Calculated properties

1. PbBr2 in P63mc, #186, two-dimensional (2D) nanosheet, 2 layers: rVV10 calculated band gap 2.52 eV [lab value: bulk PbBr2 (Pnma): band gap 4.1 eV (8 K, two-photon excitation spectroscopy)]
2. wurtzite AlN in P63mc, #186, (10-10) slab, 13.5 Å film: PBEsol ionization potential 5.77 eV [lab value: AlN (P63mc): ionisation energy 9.5 eV (air-exposed epitaxial film, unchanged after sputter and anneal, synchrotron ARUPS)]
3. Fe2P-type Pd2Ge: PBE volume 15.4 Å³ per atom
4. CsSrBr2Cl in Pm, #6: PBEsol volume 39.4 Å³ per atom
5. GeBi2Te4 in R3m: vdW-DF2 hole mass (harmonic mean over directions) 0.244 m_e
6. Al2NP in R3m, #160: PBEsol shear modulus (Hill average) 45.03 GPa, Young's modulus (Hill average) 119.0 GPa, elastic constant C11 163.3 GPa, elastic constant C12 71.86 GPa, elastic constant C13 73.66 GPa, elastic constant C33 253.8 GPa
7. CuSbPCl in P3m1, #156, two-dimensional (2D) nanosheet, 4 layers: LDA calculated band gap 0.00 eV
8. ReSb4 in P-1, #2: RPBE volume 28.2 Å³ per atom
9. rutile MoO2 in P42/mnm, #136: PET-OMat-S (machine-learned potential) volume 12.0 Å³ per atom [lab value: volume 11.02 Å³/atom (diffraction)]
10. Sc3AlGa2N6 in C2/m, #12: PET-OMAD-S (machine-learned potential) transverse speed of sound in a polycrystal 4.707 km/s, elastic Debye temperature 722.4 K
11. InNbSi2 in R3m, #160, (11-20) slab, 3.4 Å film: LDA work function 4.45 eV
12. ScZnSi in P-6m2, #187, point defect Ti_Sc, 25% Ti: PBE lattice constant a 4.149 Å, lattice constant c 3.223 Å, mean distance from the doped site to its 12 nearest neighbours 2.871 Å, change in volume per atom -3.093 %